Simulation summary

Compound; Space group; Case; Functional; Result; measured
Ba2ZrTiO6; P4mm; Ta substituting for Ti, 1 in 4; GGA-PBEsol; "lattice parameter a 5.785 Å; cell length c 4.142 Å; average bond length at the dopant site (5 nearest neighbors) 1.992 Å; relative change in volume per atom 0.401 %"; -
fluorite-type Al2Cu; Fm-3m; -; GGA-PBE; "lattice parameter a 5.786 Å; D_calc 4.029 g cm⁻³; mean nearest-neighbor separation 2.505 Å; shortest interatomic contact 2.505 Å"; Al2Cu (I4/mcm): density 4.35 g/cm³
Mo₂SeTe₃; P3m1; Cl(Se) (site 2 of 2), 12.5% Cl substitution; rVV10; "lattice parameter a 3.541 Å; cell length c 27.84 Å; average bond length at the dopant site (3 nearest neighbors) 2.593 Å; relative change in volume per atom 0.005 %"; -
Zn₂Ti₃O₈; R-3m; -; r²SCAN; "lattice parameter a 5.973 Å; cell length c 14.14 Å; D_calc 4.589 g cm⁻³; mean nearest-neighbor separation 1.950 Å; average nearest-neighbor distance around Zn (CN = 4) 1.962 Å"; ZnTi1.5O4 (alloy, spinel, Fd-3m): density 4.52 g/cm³ (X-ray density)
Mg3ZnO4; Pmm2; Li substituting for Mg (site 3 of 3), under +0.75% of biaxial strain in the (010) plane ({0001} on the underlying hexagonal axes), 8.33% Li; GGA-PBEsol; "lattice parameter a 3.518 Å; unit cell dimension b 4.173 Å; cell length c 6.070 Å; average bond length at the dopant site (5 nearest neighbors) 2.108 Å; relative change in volume per atom -0.826 %"; -
Pd₃In₂PCl; R3m; N(P), 1 in every 4 substituted; GGA-PBEsol; "lattice parameter a 5.710 Å; cell length c 13.59 Å; average bond length at the dopant site (3 nearest neighbors) 2.003 Å; relative change in volume per atom -1.463 %"; -
PtPd₅Si₃; Amm2; -; r²SCAN; "lattice parameter a 3.559 Å; unit cell dimension b 11.09 Å; cell length c 6.486 Å"; -
TaWS3Se; P3m1; -; r²SCAN+D3(BJ); "lattice parameter a 3.277 Å; cell length c 24.90 Å"; -
Sr2TiSnO6; P4/mbm; -; r²SCAN; "lattice parameter a 5.604 Å; cell length c 8.040 Å; D_calc 5.759 g cm⁻³; mean nearest-neighbor separation 2.111 Å; shortest interatomic contact 1.945 Å"; -
FeNiB₂; Pmn2₁; -; GGA-PBEsol; "lattice parameter a 3.069 Å; unit cell dimension b 5.094 Å; cell length c 3.926 Å; D_calc 7.366 g cm⁻³; mean nearest-neighbor separation 1.956 Å; shortest interatomic contact 1.851 Å"; -
TiTaAl₄; Imma; Ge(Al) (site 2 of 4), 1 in every 16 substituted; GGA-PBE; "lattice parameter a 3.954 Å; unit cell dimension b 3.968 Å; cell length c 24.60 Å; average bond length at the dopant site (12 nearest neighbors) 2.824 Å; relative change in volume per atom 0.054 %"; -
B2 RhAl; Pm-3m; Cu substituting for Rh, 1 in 16; GGA-PBE; "lattice parameter a 3.001 Å; average bond length at the dopant site (8 nearest neighbors) 2.593 Å; relative change in volume per atom 0.027 %"; -
D022 zirconium trialuminide; -; -; GGA-PBE; "lattice parameter a 3.960 Å; cell length c 9.023 Å"; -
Ta₂NbN₃; P-6; -; r²SCAN; "lattice parameter a 5.215 Å; cell length c 2.915 Å; D_calc 12.02 g cm⁻³; mean nearest-neighbor separation 2.081 Å; average nearest-neighbor distance around Nb (CN = 6) 2.182 Å"; -
PtPBr; P3m1; -; rev-vdW-DF2; "lattice parameter a 3.516 Å; cell length c 6.119 Å"; -
Ga₄Al₄As₇Sb; Pm; Zn(Al) (site 3 of 4), 1 in every 8 substituted; GGA-PBEsol; "lattice parameter a 7.047 Å; unit cell dimension b 4.008 Å; cell length c 13.45 Å; average bond length at the dopant site (4 nearest neighbors) 2.436 Å; relative change in volume per atom -0.429 %"; -
Mo₂STe₃; P-3m1; -; rev-vdW-DF2; "lattice parameter a 3.441 Å; cell length c 27.30 Å"; -
CrZn₃As₂Cl₂; Cmm2; -; GGA-PBEsol; "lattice parameter a 8.017 Å; unit cell dimension b 8.839 Å; cell length c 4.430 Å"; -
CrAsBr; P3m1; Se(Br), 1 in every 9 substituted; rev-vdW-DF2; "lattice parameter a 3.564 Å; cell length c 5.732 Å; average bond length at the dopant site (3 nearest neighbors) 2.412 Å; relative change in volume per atom -3.513 %"; -
Y₂AlSi₂; Immm; -; GGA-PBEsol; "lattice parameter a 4.051 Å; unit cell dimension b 5.652 Å; cell length c 8.661 Å; D_calc 4.370 g cm⁻³; mean nearest-neighbor separation 2.663 Å; shortest interatomic contact 2.385 Å"; a = 4.05, b = 5.748, c = 8.663 Å (diffraction, on the paper's own axes)
vacancy-ordered double perovskite cesium hexachlorotungstate(IV); Fm-3m; -; GGA-PBEsol; lattice parameter a 10.13 Å; a = 10.245 Å (293 K, diffraction)
InGaSe₃; R3c; Ge(Ga), 25% Ge substitution; GGA-PBE; "lattice parameter a 6.821 Å; cell length c 18.45 Å; average bond length at the dopant site (6 nearest neighbors) 2.723 Å; relative change in volume per atom 1.030 %"; -
Zn3SSe2; P3m1; -; r²SCAN; "lattice parameter a 3.942 Å; cell length c 9.652 Å"; -
cubic perovskite potassium magnesium fluoride; -; Al(Mg), 1 in every 7 substituted; GGA-PBE; "lattice parameter a 4.078 Å; average bond length at the dopant site (6 nearest neighbors) 1.883 Å; relative change in volume per atom 2.020 %"; -